According to HSE06+D3, Ga2 S1 Sb2 Se5 (Cm) (+1.5% uniaxial strain along [001]) has a cell parameter a of 19.96 Å, a b-axis length of 3.713 Å, a c-axis length of 6.988 Å, a mass density of 5.430 g/cc, a mean distance to the closest neighbouring atom of 2.576 Å and a shortest Ga–X distance (X in the first shell) of 2.475 Å. According to PBEsol, Cs2 F6 Fe1 Rb1 (I4/m) (spins ferromagnetic) has a cell parameter a of 6.472 Å, a c-axis length of 9.225 Å, a mass density of 4.479 g/cc and a mean distance to the closest neighbouring atom of 2.247 Å. According to HSE06, Ba2 Bi1 K1 O5 (Immm) (-1.5% biaxial strain in the (010) plane) has a cell parameter a of 4.207 Å, a b-axis length of 6.561 Å, a c-axis length of 11.96 Å, a mass density of 6.065 g/cc, a mean distance to the closest neighbouring atom of 2.316 Å and a shortest Bi–X distance (X in the first shell) of 2.089 Å. When Ag2HgSnSe4 (Pmn21) is measured, a = 8.461, b = 7.34, c = 6.99 Å (diffraction, on the paper's own axes). When unstrained Ag2HgSnSe4 (orthorhombic, Pmn21) is measured, the density is 6.523 g/cm³ (calculated from X-ray data). According to r²SCAN, Ag2HgSnSe4 (Pmn21) (+1% uniaxial strain along [010]) has a cell parameter a of 8.433 Å, a b-axis length of 7.574 Å, a c-axis length of 7.084 Å, a mass density of 6.245 g/cc, a mean distance to the closest neighbouring atom of 2.591 Å and a shortest Ag–X distance (X in the first shell) of 2.631 Å. At the HSE06+D3 level, C1 Cl1 F3 (Cmc2<sub>1</sub>) (at 6 GPa) shows a cell parameter a of 6.455 Å, a b-axis length of 8.864 Å, a c-axis length of 4.313 Å, a mass density of 2.811 g/cc and a mean distance to the closest neighbouring atom of 1.407 Å. At the HSE06 level, CsICl6 (R-3) (-3% biaxial strain in the (0001) plane) shows a cell parameter a of 9.844 Å, a c-axis length of 9.258 Å, a mass density of 3.029 g/cc, a mean distance to the closest neighbouring atom of 2.627 Å, a shortest Cl–X distance (X in the first shell) of 2.467 Å and a largest Cl–ligand distance in the first coordination shell of 2.467 Å. At the PBEsol level, CaMnAsH (P4/nmm) (at 10 GPa) shows a cell parameter a of 3.711 Å, a c-axis length of 7.559 Å, a mass density of 5.453 g/cc, a mean distance to the closest neighbouring atom of 2.251 Å, a shortest As–X distance (X in the first shell) of 2.351 Å and a largest As–ligand distance in the first coordination shell of 2.351 Å. Experiment gives TiCoSi (Pnma) a = 6.1 Å (powder, Guinier X-ray diffraction, on the paper's own axes). According to r²SCAN, TiCoSi (Pnma) has a cell parameter a of 6.099 Å, a b-axis length of 3.693 Å, a c-axis length of 6.821 Å, a mass density of 5.832 g/cc, a mean distance to the closest neighbouring atom of 2.380 Å and a shortest Ti–X distance (X in the first shell) of 2.603 Å.